formula & space group & system & method & remark & result & lab value \\
\hline
Cs3YBi2Se6 & C2/m & - & hybrid DFT (HSE06) & - & calculated least direct gap 2.41 eV & - \\
orthorhombic Pt$_{2}$GeSi & No. 31 & - & DFT (r2SCAN) & - & centre of the filled Pt d states -4.73 eV & - \\
orthorhombic Zr$_{2}$RuO$_{6}$ & No. 29 & - & DFT (r2SCAN) & - & magnetic moment 0.00 μB/atom & - \\
monoclinic Fe$_{2}$TcO$_{5}$ & No. 15 & - & HSE06 fit to orders, Monte Carlo & classical, and 834 K with the quantum factor & Néel temperature by the fit to orders in HSE06 556 K & - \\
orthorhombic Ag$_{2}$TaSbO$_{6}$ & No. 61 & - & r²SCAN+rVV10 & - & formation energy -1.72 eV/atom & - \\
monoclinic Hf$_{2}$SnO$_{5}$ & No. 14 & - & r²SCAN+rVV10 & - & volume 13.5 Å³/atom & - \\
rhombohedral NiHf$_{2}$GeTe$_{5}$ & No. 166 & element: Ni & r²SCAN+rVV10 & - & mean binding energy of Ni in the voids 0.21 eV; swelling on filling with Ni 4.6 %; Ni atoms taken up per formula unit 1 & - \\
Tl3SrBiTe4 & Cm & - & r²SCAN+rVV10 & - & magnetic moment 0.00 μB/atom & - \\
tetragonal Co$_{2}$Ga & No. 139 & - & DFT (r2SCAN) & - & formation energy -0.07 eV/atom & - \\
monoclinic AgMo$_{2}$AsS$_{3}$ & No. 6 & (1 0 1) slab & r²SCAN+rVV10 & may be polar & surface energy 0.94 J/m2 & - \\
tetragonal Sr$_{2}$InO$_{3}$I & No. 129 & - & r²SCAN+rVV10 & - & density 5.52 g/cm³; energy above competing phases 30 meV/atom; cohesive energy 4.79 eV/atom & - \\
cubic Mn$_{8}$Co$_{16}$Si$_{7}$B & No. 225 & - & DFT (r2SCAN) & - & volume 10.7 Å³/atom & - \\
rhombohedral Bi$_{2}$CuGaO$_{6}$ & No. 146 & - & hybrid DFT (HSE06) & - & magnetic moment 0.00 μB/atom & - \\
tetragonal Sc$_{2}$Mg$_{3}$Co$_{3}$ & No. 123 & - & DFT (r2SCAN) & - & magnetic moment 0.00 μB/atom & - \\
trigonal Mg$_{9}$SiSb$_{2}$N$_{2}$ & No. 164 & - & hybrid DFT (HSE06) & - & calculated least direct gap 0.46 eV & - \\
triclinic Ni$_{3}$TiO$_{5}$ & No. 2 & - & r²SCAN+U & - & volume 10.0 Å³/atom & - \\
ZrNbMn3Al & P-3m1 & - & DFT (r2SCAN) & - & shear modulus 85 GPa; Young's modulus 198 GPa & - \\
monoclinic CrRhSn$_{2}$ & No. 4 & - & DFT (r2SCAN) & - & formation energy -0.11 eV/atom & - \\
rock-salt GeSe & Fm-3m & (100) surface & DFT (PBEsol) & - & ionization potential 4.33 eV & GeSe (orthorhombic layered, Pnma): ionisation energy = 5.12 eV ((100) face, UPS) \\
B20 manganese monosilicide & - & - & DFT (r2SCAN) & - & shear modulus 106 GPa; Young's modulus 268 GPa & - \\
tetragonal Bi$_{2}$Fe$_{2}$O$_{5}$ & No. 139 & - & r²SCAN+U+rVV10 & - & volume 14.3 Å³/atom & - \\
Ru3Bi5 & R-3m & - & r²SCAN+rVV10 & the magnetic order is undecided & magnetic moment 0.00 μB/atom & - \\
monoclinic AgHgCl$_{4}$ & No. 14 & - & r²SCAN+rVV10 & - & formation energy -0.68 eV/atom & - \\
triclinic nickel tin ruthenium oxide Ni₂SnRuO₆ & P1̄ & - & r²SCAN+U+rVV10 & - & density 6.79 g/cm³; energy above competing phases 79 meV/atom; states at Fermi level 0.09 per eV per atom & - \\
LiFeS2 & R3m & - & DFT (r2SCAN) & - & magnetic moment 0.00 μB/atom & - \\
tetragonal Mo$_{2}$Si & No. 140 & - & PBEsol+DMFT at 600 K with a fixed double counting & - & magnetic ions' share of the states at the poorer edge of the gap by DMFT, taken as 0 if there is no gap or a wide band sets it 0.00 % & - \\
Ti4Mn2N & Fd-3m & - & DFT (r2SCAN) & - & shear modulus 83 GPa; Young's modulus 203 GPa & - \\
monoclinic Ba$_{3}$Bi$_{2}$Se$_{6}$ & No. 12 & spin-unpolarized & DFT (r2SCAN) & - & formation energy -1.42 eV/atom & - \\
CuSiO3 & P-1 & - & r²SCAN+U & - & formation energy -2.15 eV/atom & - \\
monoclinic SiTeS$_{4}$ & No. 12 & - & r²SCAN+rVV10 & - & formation energy -0.28 eV/atom & - \\
ZnNiO2 & Fd-3m & - & r²SCAN+U & - & gain of a spin spiral over the lowest collinear order 0.6 meV per magnetic atom; twist of the spin spiral 357 ° per nm; period of the spin spiral 10 Å; angle from collinear of the spiral's nearest spins that turn 75 ° & - \\
cubic Cs$_{4}$SiTe$_{4}$ & No. 215 & - & DFT (r2SCAN) & - & bulk modulus 10 GPa & - \\